## orthorhombic TiTe2 (titanium(IV) telluride) (space group Pbcn, no. 60)
MACE-MPA-0 (machine-learned potential) results
mean atomic volume: 27.5 Å³ per atom
measured: TiTe2 (P-3m1): volume 26.76 Å³/atom (diffraction)

## tetragonal HfZr2Cu (space group P4/mmm, no. 123)
r²SCAN results
ΔHf: -0.09 eV/atom

## orthorhombic W3VC4 (space group Cmm2, no. 35)
PBEsol+DMFT results
max. long-lived d moment (PM state): 0.111 μ_B
largest equal-time local magnetic moment of any d shell: 1.735 μ_B
mass enhancement factor: 1.052

## Sc2RhZn (space group P4/mmm)
PBEsol results
density of states N(E) averaged over approximately EF ± 0.2 eV: 0.629 states/eV per atom
Hill shear modulus: 45.98 GPa
aggregate Young's modulus Y (VRH): 120.8 GPa
elastic constant C11: 158.7 GPa
elastic constant C12: 88.84 GPa
elastic constant C13: 87.57 GPa